Calculated properties

Calculations on Al4 F3 N3 (C2, No. 5) ((001) in-plane biaxial strain of +1%) with r2SCAN meta-GGA yield a cell volume per atom of 9.8 Å³/atom.
With GGA-PBE, we obtain for a sheet of TiSnS4 a cell length a of 3.549 angstrom, a unit-cell edge length b of 6.300 angstrom, an average nearest-neighbor distance of 2.485 angstrom, a thickness between the outermost atoms of 2.905 angstrom, a shortest S–neighbor distance in the first coordination shell of 2.454 angstrom and a distance from sulfur to the furthest atom in its first coordination sphere of 2.625 angstrom.
Calculations on C1 N3 Nb3 Zr1 (Pm, No. 6) ((001) in-plane biaxial strain of -2.4%) with GGA-PBE yield a DOS within ~0.2 eV of EF of 0.327 states/eV per atom.
Calculations on TiTe2 (Fd-3m) with GGA-PBEsol (remark: without LO-TO splitting) yield a highest-frequency Γ mode without LO–TO splitting of 255 cm⁻¹.
With GGA-PBEsol, we obtain for gold monochloride (I4₁/amd, No. 141) (remark: doubtful) an average nearest-neighbor distance of 2.312 angstrom.
With r2SCAN+D3(BJ), we obtain for Sc2InN3 (P-3m1) (-2% uniaxial strain along [0001]) a calculated Eg^dir of 2.599 eV.
Calculations on N2 V1 W1 (P4/mmm, No. 123) with AM05 yield a DOS within ~0.2 eV of EF of 0.767 states/eV per atom and an average band velocity magnitude at EF of 4.396 10⁵ m/s.
With HSE06@PBE, we obtain for a two-dimensional crystal of Ge1 Se6 Sn2 (biaxially strained in plane by +6%) an electron affinity χ of 5.46 eV.
Calculations on Rb3 Se4 Ta1 (I4̄2m, No. 121) with GGA-PBE yield an E_form of -1.07 eV per atom.
Calculations on RbRe2O6 (Fd-3m) with GGA-PBEsol yield a magnetic moment of 0.23 Bohr magnetons per atom.
With HSE06 hybrid DFT, we obtain for Al2 Ga1 N4 Sc1 (Pm, No. 6) ((010) in-plane biaxial strain of +1.5%) a calculated electronic band gap of 4.31 eV.
With CHGNet 0.3.0 (machine-learned potential), we obtain for simple cubic tin a cell volume per atom of 31.2 Å³/atom. In the lab, Sn (I41/amd) shows a volume of 27.05 Å³/atom (diffraction).
Calculations on As1 Br1 Co1 Zn1 (R3m, No. 160) ((0001) in-plane biaxial strain of +1.2%) with GGA-PBE yield a DOS within ~0.2 eV of EF of 0.385 states/eV per atom and an average band velocity magnitude at EF of 3.658 10⁵ m/s.
Calculations on gallium sesquisulfide (Cc, No. 9) (fixed Ga₂Se₃ cell) with HSE06@PBE yield a calculated Eg^dir of 2.404 eV. In the lab, unstrained Ga2S3 (monoclinic, Cc) shows a band gap of 3.05 eV (single crystal, 300 K, thermoreflectance).
With PBE+D3, we obtain for SiO2 (P3121) (+3.6% biaxial strain in the (0001) plane, other dimensions held) an E_strain of 9.444 meV per atom and a mean in-plane stress σ∥ (positive = tensile) of 3.078 GPa.
With HSE06 hybrid DFT, we obtain for Ga1 N3 Sc1 Y1 (P3m1, No. 156) (+1% uniaxial deformation along [112̄0]) a calculated electronic band gap of 1.83 eV.